Calculated properties

LiOsAlSi in F$\bar{4}$3m by DFT-PBE => volume 13.1 Å³ per atom
Sr$_2$FeO$_3$Cl in P4/nmm by DFT (r2SCAN) => volume 15.8 Å³ per atom; vs experiment: volume 15.72 Å³/atom (diffraction)
calcite-type VBO3 in R-3c by hybrid DFT (HSE06) => calculated band gap 2.81 eV
Li$_3$AuC$_4$ in R$\bar{3}$m by DFT (r2SCAN) => calculated least direct gap 2.26 eV
Au$_4$SeS in P4mm by r2SCAN+D4 => density 10.45 g/cm³, energy above competing phases 102 meV/atom
MnFeSe$_2$ in Ibam by DFT (r2SCAN) => formation energy -0.61 eV per atom
Ca$_2$Mn$_2$SnGe in P4mm by r2SCAN+rVV10 => magnetic moment 0.00 μB per atom
DyB2O4Cl in P-1 by r2SCAN+rVV10 => density 4.81 g/cm³, energy above competing phases 42 meV/atom
Pr2Tc3O9 in P-3c1 by DFT (r2SCAN) (remark: 4f moments left out) => magnetic moment 0.00 μB per atom
Na2SiO3 in Cmc21 by hybrid DFT (HSE06) => calculated band gap 5.78 eV
TiOsP in Pnma by DFT-PBE => magnetic moment 0.00 μB per atom
CaIr$_3$Si$_2$ in P6/mmm by DFT (r2SCAN) => volume 16.3 Å³ per atom
CrTiO$_3$ in Cmmm by r2SCAN+U => formation energy -2.67 eV per atom
MoNCl3 in P42nm by hybrid DFT (HSE06) => calculated least direct gap 2.89 eV
K$_2$TeSe$_3$ in P$\bar{3}$ by r2SCAN+rVV10 => formation energy -0.80 eV per atom
Tm$_2$S$_3$ in Fddd by hybrid DFT (HSE06) (remark: 4f moments left out) => magnetic moment 0.00 μB per atom
Lu4In2O9 in C2/m by hybrid DFT (HSE06) => formation energy -2.90 eV per atom
Ba2Ce2Mg2N5 in P-3m1 by DFT (r2SCAN) => density 6.01 g/cm³, energy above competing phases 56 meV/atom, cohesive energy 4.68 eV/atom, states at Fermi level 0.57 per eV per atom
Rb$_4$I$_3$Br in R$\bar{3}$m by hybrid DFT (HSE06) => calculated band gap 4.89 eV
Ni$_2$BeSi$_2$ in P$\bar{3}$m1 by DFT-PBE => volume 11.5 Å³ per atom
EuCo$_2$As$_2$ in I4/mmm by DFT-PBE => calculated band gap 0.00 eV
ScIr2Si2 in Pbcm by DFT (r2SCAN) => formation energy -0.98 eV per atom
InTi$_2$Cl$_6$ in C2/m by r2SCAN+U+rVV10 => volume 27.4 Å³ per atom
LaP in P6$_3$/mmc, spin polarization neglected by DFT-PBE => volume 28.5 Å³ per atom; vs experiment: LaP (Fm-3m): volume 27.18 Å³/atom (diffraction)
NbNi$_2$Be$_3$ in R3m by DFT (r2SCAN) => largest atomic moment 0.37 μB, magnetisation 0.18 T, size of the spin polarisation at Fermi level 59 %, lead of parallel spins over the best other order 8 meV per magnetic atom
La$_2$NBr$_3$ in Ibam by DFT-PBE => magnetic moment 0.00 μB per atom
TlRu(SO$_4$)$_2$ in C2/m by hybrid DFT (HSE06) => calculated band gap 2.34 eV
α-LiIO$_3$ by DFT (r2SCAN) => density 4.52 g/cm³, energy above competing phases -66 meV/atom, cohesive energy 3.27 eV/atom; vs experiment: density 4.5 g/cm³ (point group 6)
KBa$_2$Cu$_3$As$_3$ in P$\bar{6}$2m by r2SCAN+rVV10 => density 5.53 g/cm³, energy above competing phases 9 meV/atom, cohesive energy 3.73 eV/atom, states at Fermi level 0.20 per eV per atom
Hg$_2$Ti$_4$N$_3$ in P$\bar{3}$m1 by DFT (r2SCAN) => volume 12.8 Å³ per atom
LiBaSb in Pnma by hybrid DFT (HSE06) => calculated least direct gap 1.06 eV
KAu$_2$Al$_2$ in I4/mmm, spin polarization neglected by DFT (r2SCAN) => formation energy -0.36 eV per atom